## inverse spinel NiFe2O4 (Imma)
RPBE results
spin moment of Ni: 1.43 μB
spin moment of Fe: 3.62 μB
measured: NiFe2O4 (Fd-3m): ordered moment = 4.73 μB (for Fe, octahedral site, neutron diffraction); NiFe2O4 (inverse spinel, Fd-3m): ordered moment = 2.22 μB (for Ni, octahedral B site, neutron diffraction)

## vaesite (NiS$_2$)
DFT-PBE results
spin moment of Ni: 0.66 μB
measured: ordered moment = 1.205 μB (for Ni, 1.5 K, time-of-flight neutron powder diffraction)

## Ni$_3$TeO$_6$ (R3)
AM05 results
spin moment of Ni: 1.43 μB
measured: ordered moment = 1.93 μB (for Ni, taken as equal on the three Ni sites, at 1.5 K, by neutron diffraction, on a powder)

## full-Heusler Ni$_2$TiIn
RPBE results
spin moment of Ni: 0.00 μB
spin moment of Ti: 0.00 μB

## Ni$_2$SiO$_4$ (Fd-3m)
rVV10 results
spin moment of Ni: 1.56 μB
measured: Ni2SiO4 (Pnma): ordered moment = 2.08 μB (for Ni, the larger of two sites' moments, at 2 K, by neutron diffraction, on a powder)

## Ba3NiTa2O9 (P-3m1)
revPBE results
spin moment of Ni: 1.61 μB

## pyrite-type NiSe$_2$
DFT (r2SCAN) results
spin moment of Ni: 1.23 μB

## columbite NiNb$_2$O$_6$
r²SCAN+U results
spin moment of Ni: 1.70 μB

## O'3-NaNiO2 (C2/m)
vdW-DF3-opt2 results
spin moment of Ni: 0.69 μB
measured: ordered moment = 1 μB (monoclinic Jahn-Teller distorted layered structure, powder, for Ni, neutron diffraction)

## fcc Ni
DFT (LDA) results
spin moment of Ni: 0.63 μB
measured: ordered moment = 0.6 μB (fcc, for Ni, 0 K, neutron diffraction)

## NiSO4 (Cmcm)
B3LYP results
spin moment of Ni: 1.72 μB
measured: ordered moment = 2.1 μB (orthorhombic, for Ni, 4.2 K)

## LiNiPO$_4$ (Pnma)
vdW-DF2 results
spin moment of Ni: 1.58 μB
measured: ordered moment = 2.2 μB (olivine, for Ni)

## La4Ni3O10 (Cmce)
BEEF-vdW results
spin moment of Ni: 0.82 μB

## Ni$_3$S$_2$ (R32)
r²SCAN-L results
spin moment of Ni: 0.00 μB

## Ni2P (P-62m)
PBE+D3 results
spin moment of Ni: 0.00 μB

## Ba$_2$NiWO$_6$ (Fm-3m)
optB86b-vdW results
spin moment of Ni: 1.55 μB
measured: ordered moment = 2.3 μB (perovskite, for Ni, neutron diffraction)

## wolframite NiWO$_4$
r²SCAN+D3 results
spin moment of Ni: 1.63 μB
measured: ordered moment = 2.25 μB (for Ni, by neutron diffraction, on a single crystal)

## PrNi$_5$ (P6/mmm)
vdW-DF-cx results
remark: 4f moments left out
spin moment of Ni: 0.35 μB

## NiPS$_3$ (C2/m), based on the r²SCAN-rVV10 crystal structure
r²SCAN with its own U and V results
spin moment of Ni: 1.64 μB
measured: ordered moment = 1.05 μB (monoclinic layered honeycomb, for Ni, quoted from earlier experiment)

## ilmenite-type NiTiO$_3$
rVV10 results
spin moment of Ni: 1.50 μB
measured: ordered moment = 2.3 μB (for Ni, neutron diffraction)

## Ni$_2$VGa (Fm-3m)
PBE+D3 results
spin moment of Ni: 0.00 μB
spin moment of V: 0.00 μB

## L21 Ni$_2$MnIn
DFT-PBEsol results
spin moment of Ni: 0.35 μB
spin moment of Mn: 3.41 μB
measured: ordered moment = 0.34 μB (for Ni, 15 K, XMCD), ordered moment = 3.7 μB (for Mn, 15 K, XMCD)

## gamma′-Ni$_3$Al (Pm-3m)
RPBE results
spin moment of Ni: 0.29 μB
measured: ordered moment = 0.075 μB (cubic Cu3Au type (L1_2), for Ni, magnetisation)

## CdCl2-type NiCl$_2$ (R-3m)
BLYP results
remark: it relaxed far from the starting structure
spin moment of Ni: 1.49 μB
measured: ordered moment = 2.11 μB (CdCl2 type, for Ni)

## Heusler Ni$_2$ZrAl
AM05 results
spin moment of Ni: 0.00 μB

## 1T-NiTe$_2$
HSE06+D3 results
remark: D3 may have made this false
spin moment of Ni: 0.59 μB

## α-NiS (P63/mmc)
vdW-DF3-opt2 results
spin moment of Ni: 0.00 μB
measured: ordered moment = 1.7 μB (NiAs type, for Ni, low-temperature phase, approximate)

## kagome-staircase Ni$_3$V$_2$O$_8$
revPBE+D3 results
remark: D3 may have made this false
spin moment of Ni: 1.48 μB
measured: ordered moment = 2.4 μB (single crystal, for Ni, 0.1 K, single-crystal neutron diffraction)

## Ni3S4 (Fd-3m)
BEEF-vdW results
spin moment of Ni: 0.00 μB

## CaCu5-type LaNi$_5$
AM05 results
spin moment of Ni: 0.32 μB

## Ni$_2$MnGa (Fm-3m)
r²SCAN0 results
spin moment of Ni: 1.07 μB
spin moment of Mn: 4.08 μB
measured: ordered moment = 0.24 μB (L2_1, for Ni, extrapolated to 0 K by fit, polarised neutron scattering), ordered moment = 3.84 μB (L2_1 austenite, for Mn, neutron diffraction)

## dwornikite (NiSO$_4$·H$_2$O)
PBE+U results
spin moment of Ni: 1.75 μB